First-principles data

In experiments on Cr2Te3 (P-31c), the volume is 24.27 Å³/atom (diffraction). We ran r²SCAN on the chromium telluride Cr2Te3 (P-31c, No. 163) and found that its V/N is 25.7 Å³/atom.
We ran r²SCAN on intermetallic La2PtZn (P21/m, No. 11) and found that its V/N is 26.3 Å³/atom.
When the strontium tin oxide SrSn2O5 (Pbam, No. 55) is calculated with DD-RSH-CAM with spin-orbit coupling, the calculated E_gap is 5.15 eV.
When the potassium lithium niobium selenide K2LiNbSe4 (Fddd, No. 70) is calculated with r2SCAN+rVV10, the V/N is 29.7 Å³/atom.
When In2Te3 (F-43m) is measured, the density is 5.8 g/cm³. We ran optB86b-vdW on Bi2Te3-type In2Te3 and found that its calculated density is 6.64 g cm⁻³, its decomposition energy ΔE_d (compound minus competing phases) is 19 meV per atom and its density of states at the Fermi level is 0.24 per eV per atom.
We ran DD-RSH-CAM with spin-orbit coupling on NbO(AsO4) (P4/n, No. 85) and found that its calculated DD-RSH-CAM E_g(min. direct) − E_g(fundamental) is 0.23 eV.
When intermetallic ZrNbSn (I4/mmm, No. 139) is calculated with r²SCAN, the formation energy from the elements is -0.47 eV per atom.
We ran r²SCAN on LiSc4O5 (I4/m) and found that its superconducting gap variation over the Fermi surface (r2SCAN) is 72 %, its ξ_clean (r²SCAN) is 316 nm, its clean-limit London penetration depth (r2SCAN) is 46 nm, its electron–phonon coupling constant times mean square phonon energy in r2SCAN is 725 meV² and its ω_log (r2SCAN) is 35.5 meV.
We ran r²SCAN on intermetallic Sc4Ir2In5 (P2/m, No. 10) and found that its calculated density is 8.13 g cm⁻³, its decomposition energy ΔE_d (compound minus competing phases) is 9 meV per atom, its cohesive energy per atom is 4.52 eV per atom and its density of states at the Fermi level is 0.54 per eV per atom.
Measurements on TiO2 (phase not stated) find a cohesive energy of 1913 kJ/mol (atomisation enthalpy at 298 K). Measurements on TiO2 (rutile, P42/mnm) find a density of 4.2 g/cm³ (specific gravity). We ran r²SCAN on the titanium oxide TiO2 (P-3m1, No. 164) and found that its calculated density is 3.64 g cm⁻³, its decomposition energy ΔE_d (compound minus competing phases) is 171 meV per atom and its cohesive energy per atom is 6.61 eV per atom.
We ran r2SCAN+rVV10 on ordered Pd2Sb0.5As0.5 (Cmc21, No. 36) and found that its formation energy from the elements is -0.43 eV per atom.
When the scandium copper telluride Sc7Cu2Te2 (Imm2, No. 44) is calculated with r²SCAN, the bulk modulus B is 74 GPa.
We ran r2SCAN+rVV10 on the cesium rhodium arsenide CsRh2As2 (I4/mmm, No. 139) and found that its net spin moment is 0.00 μ_B/atom.
We ran r²SCAN on the (201) face of intermetallic SrCaSn (Pnma, No. 62) and found that its E_surf is 0.73 J m⁻².
We ran r2SCAN with the coupling to phonons on intermetallic LaCu2Ga2 (I4/mmm, No. 139) (spin-orbit: if heavy) and found that its linear specific heat coefficient γ_el (r2SCAN, incl. any SOC correction) is 11.62 mJ/(mol K²).
We ran AMSET without the carriers' screening of phonons (r2SCAN's bands fitted to HSE06's, with spin-orbit coupling) on the magnesium cadmium tin phosphide MgCdSn2P4 (I-4, No. 82) and found that its AMSET-calculated electron mobility μ_e at 600 K is 406 cm2/V·s, its peak n-type thermoelectric power factor S²σ at 600 K from AMSET is 8.1 μW/(cm K²), its n-type Seebeck coefficient S (10¹⁹ cm⁻³, 600 K, AMSET) is -151 μV K⁻¹, its maximum figure of merit zT under electron doping at 600 K using an assumed lattice thermal conductivity is 0.38, its AMSET-calculated n-type mobility at 600 K along the axis with the second-highest mobility is 408 cm2/V·s and its inverse electron lifetime due to polar phonons in the impurity-free crystal at 600 K is 26.2 per ps.
We ran rev-vdW-DF2 on AsTe2 (C2, No. 5) and found that its net spin moment is 0.00 μ_B/atom.
When Ti6N5 (C2/m) is calculated with r²SCAN, the r2SCAN pairing gap variation over the Fermi surface, with spin-orbit correction if any is 54 %, the defect-free London length λ_L calculated with r2SCAN, including the spin-orbit correction if any is 71 nm, the coherence length ξ of the defect-free superconductor is 92 nm, the λ_ep⟨(ħω)²⟩ in r²SCAN, including any correction for spin–orbit coupling is 1127 meV² and the Allen-Dynes logarithmic average frequency ω_ln (r2SCAN, any SOC correction included) is 39.5 meV.
When the (100) face of Hg2Cd2TeSe3 (C2, No. 5) is calculated with r2SCAN+rVV10, the E_surf is 0.37 J m⁻².
When the magnesium indium tin oxide MgIn2SnO6 (R3, No. 146) is calculated with r²SCAN, the calculated density is 6.51 g cm⁻³, the decomposition energy ΔE_d (compound minus competing phases) is 19 meV per atom and the cohesive energy per atom is 4.75 eV per atom.
When the calcium palladium germanide Ca2Pd3Ge (R-3m, No. 166) is calculated with r2SCAN, from the Fermi surface, the average unscreened plasma frequency is 4.17 eV.
When calcium-ferrite-type CaGa2O4 is calculated with r2SCAN+rVV10 (remark: without LO-TO splitting), the top zone-centre optical mode is 682 1/cm.
We ran r²SCAN on La2SbS5 (P-1, No. 2) and found that its V/N is 26.0 Å³/atom.
When ZrSnTe4 (Cmc21) is calculated with Boltzmann equation in r2SCAN+rVV10, the relative coherence contribution to the lattice thermal conductivity at 300 K (BTE, r2SCAN) is 1.91 %, the minimum principal component of κ_ph(300 K) from the BTE at the r²SCAN level is 0.83 W/mK, the average relative linewidth ⟨Γ/ω⟩ at 300 K from the r2SCAN phonon Boltzmann equation is 1.70 % and the average lattice thermal conductivity at 300 K (r2SCAN+rVV10) is 2.93 W/mK.